Computed values

Task: estimate the r²SCAN result for ordered Al0.75Ga0.25Sb (space group P-43m).
Answer: lattice thermal conductivity at 300 K, averaged over x, y and z 42.48 W m⁻¹ K⁻¹ and mean phonon thermal conductivity κph at 300 K, excluding phonon-isotope scattering 43.49 W m⁻¹ K⁻¹

Task: estimate the PET-OMAD-S (machine-learned potential) result for CaZnO2 (space group Pnma).
Answer: lattice thermal conductivity at 300 K, averaged over x, y and z 2.640 W m⁻¹ K⁻¹ and mean phonon thermal conductivity κph at 300 K, excluding phonon-isotope scattering 2.663 W m⁻¹ K⁻¹

Q: What does PBEsol give for CuPN2 (space group I-42d) (remark: doubtful: two programs disagree under PBEsol)?
A: The lattice thermal conductivity at 300 K, averaged over x, y and z is 16.12 W m⁻¹ K⁻¹, the phonon thermal conductivity κph in the plane normal to c at 300 K is 14.72 W m⁻¹ K⁻¹ and the mean phonon thermal conductivity κph at 300 K, excluding phonon-isotope scattering is 16.19 W m⁻¹ K⁻¹.

Task: estimate the PBEsol result for ordered Mg0.5Zn0.5O (space group Cmmm) (pressure: 1.5 GPa).
Answer: lattice thermal conductivity at 300 K, averaged over x, y and z 25.84 W m⁻¹ K⁻¹ and mean phonon thermal conductivity κph at 300 K, excluding phonon-isotope scattering 27.44 W m⁻¹ K⁻¹

Task: estimate the r²SCAN result for NaAlSe2 (space group P-3m1).
Answer: lattice thermal conductivity at 300 K, averaged over x, y and z 4.501 W m⁻¹ K⁻¹, phonon thermal conductivity κph in the plane normal to c at 300 K 5.407 W m⁻¹ K⁻¹, phonon thermal conductivity along the c-axis at 300 K 2.691 W m⁻¹ K⁻¹ and mean phonon thermal conductivity κph at 300 K, excluding phonon-isotope scattering 4.586 W m⁻¹ K⁻¹

Q: What does PET-OMat-S (machine-learned potential) give for Cd3S2Se (space group R3m)?
A: The lattice thermal conductivity at 300 K, averaged over x, y and z is 6.662 W m⁻¹ K⁻¹, the phonon thermal conductivity κph in the plane normal to c at 300 K is 6.703 W m⁻¹ K⁻¹, the phonon thermal conductivity along the c-axis at 300 K is 6.579 W m⁻¹ K⁻¹ and the mean phonon thermal conductivity κph at 300 K, excluding phonon-isotope scattering is 6.840 W m⁻¹ K⁻¹.

Q: What does PET-MAD-S 1.6 (machine-learned potential) give for CuScO2 (space group C2/m)?
A: The lattice thermal conductivity at 300 K, averaged over x, y and z is 30.02 W m⁻¹ K⁻¹ and the mean phonon thermal conductivity κph at 300 K, excluding phonon-isotope scattering is 30.66 W m⁻¹ K⁻¹.

Task: estimate the PET-OMat-S (machine-learned potential) result for hexagonal CrSi2 (biaxial ε∥ = -1%, (0001) plane).
Answer: lattice thermal conductivity at 300 K, averaged over x, y and z 21.98 W m⁻¹ K⁻¹, phonon thermal conductivity κph in the plane normal to c at 300 K 21.45 W m⁻¹ K⁻¹, phonon thermal conductivity along the c-axis at 300 K 23.03 W m⁻¹ K⁻¹ and mean phonon thermal conductivity κph at 300 K, excluding phonon-isotope scattering 22.92 W m⁻¹ K⁻¹
In experiments on unstrained CrSi2 (P6222), the thermal conductivity is 10.6 W/(m K) (293 K), the thermal conductivity is 10.5 W/(m K) (single crystal, in the basal plane, 300 K, less the electrons' part) and the thermal conductivity is 14.5 W/(m K) (single crystal, along c, 300 K, less the electrons' part).